According to DFT (r2SCAN), WFeSi (Cmcm) (treated as non-magnetic) has a theoretical density of 12.28 g/cc, an atomization energy per atom of 5.92 eV per atom and an electronic DOS g(EF) of 1.418 per eV per atom.

At the DFT (r2SCAN) level, Ti₆InGaN₂ (Fm3̄m) shows a theoretical density of 5.85 g/cc, an energy relative to the most stable decomposition products of 50 meV atom⁻¹, an atomization energy per atom of 5.30 eV per atom and an electronic DOS g(EF) of 0.90 per eV per atom.

At the rev-vdW-DF2 level, Ta2TeSe3 (P3m1) shows a theoretical density of 8.61 g/cc, an energy relative to the most stable decomposition products of 26 meV atom⁻¹ and an electronic DOS g(EF) of 1.05 per eV per atom.

At the DFT-PBE level, dolomite-type BaTi(BO₃)₂ shows an average volume per atom of 12 A^3/atom. Experimentally, it has a volume of 11.92 Å³/atom (diffraction).

According to hybrid DFT (HSE06), IrTe₆I₃ (R3̄c) has a calculated minimum direct band gap of 1.34 eV.

According to DFT (r2SCAN), Gd₃Mg₄Ag₈ (Fm3̄m) has a bulk modulus of 66 GPa.

At the DFT (r2SCAN) level, NaAuHfTe₃ (P2₁/m) shows an enthalpy of formation of -0.8 eV per atom.

According to r²SCAN linear response, Sr3FeSbO7 (I4mm) has a magnon band width W_mag (linear-response method) of 86 meV, a paramagnetic Curie temperature θp from linear-response theory of -705 K and a spin-wave speed c from linear-response exchange parameters of 36.8 km s⁻¹.